Simulation summary

Within vdW-DF-C09, Ca$_{2}$O$_{8}$Pb$_{3}$ (space group C2/m, #12) (under 15 GPa pressure) is found to have a V/N of 13.7 Å^3/atom.

GeLa$_{2}$Li$_{2}$Mg$_{2}$Si$_{3}$ (space group C2, #5) was studied in GGA-PBEsol, where its V/N equals 20.3 Å^3/atom.

Within MACE-MPA-0 (machine-learned potential), OSc$_{6}$Zn$_{2}$ (space group Fm$\bar{3}$m, #225) is found to have a V/N of 18.8 Å^3/atom.

Within GGA-PBEsol, In$_{2}$Ru (space group Fddd, #70) is found to have a V/N of 18.0 Å^3/atom.

Within r²SCAN, Al$_{4}$BiPSb$_{2}$ (space group P$\bar{4}$m2, #115) is found to have a V/N of 27.6 Å^3/atom.

Ca$_{5}$O$_{6}$V (space group C2/m, #12) (-1% uniaxial deformation along [010]) was studied in MACE-MPA-0 (machine-learned potential) (remark: not the ground state), where its V/N equals 13.4 Å^3/atom.

CuLaO$_{2}$ (space group P6$_{3}$/mmc, #194) ((0001)-plane biaxial strain: +0.5%) was studied in TM, where its V/N equals 18.1 Å^3/atom. In experiments on unstrained CuLaO2 (R-3m), the volume is 18.10 Å³/atom (diffraction).

Within MACE-MPA-0 (machine-learned potential), BrHIK (space group P1, #1) is found to have a V/N of 41.4 Å^3/atom.

TiW2NbC4 (space group Cmm2, #35) was studied in r²SCAN, where its V/N equals 10.8 Å^3/atom.

Within GGA-PBEsol, Cu$_{3}$IrRh$_{2}$ (space group Amm2, #38) is found to have a V/N of 12.7 Å^3/atom.

Ag$_{2}$CuPt (space group P4mm, #99) was studied in EAM (force field) (remark: doubtful: it relaxed to a cell whose proportions differ from the given one's by over 8%), where its V/N equals 15.0 Å^3/atom.

Pd$_{2}$Si (space group I4/mmm, #139) was studied in r²SCAN, where its V/N equals 15.3 Å^3/atom. In the lab, Pd2Si (P-62m) shows a volume of 13.94 Å³/atom (diffraction).

Within PET-MAD-S 1.6+D3(BJ) (machine-learned potential), BiPS (space group P1, #1) (remark: doubtful: the cells may differ in a second way, such as a distortion that only some of them made, so their differences needn't come from the stated change) is found to have a V/N of 25.5 Å^3/atom.

ordered ScAl$_{0.5}$In$_{0.5}$ (space group Fm$\bar{3}$m, #225) was studied in HSE, where its V/N equals 20.8 Å^3/atom.

Within GGA-PBEsol, Al$_{2}$GaP$_{3}$ (space group P3m1, #156) is found to have a V/N of 20.3 Å^3/atom.

GaNbNi$_{4}$ (space group C2/m, #12) ((010)-plane biaxial strain: +1%) was studied in GGA-PBEsol, where its V/N equals 12.1 Å^3/atom.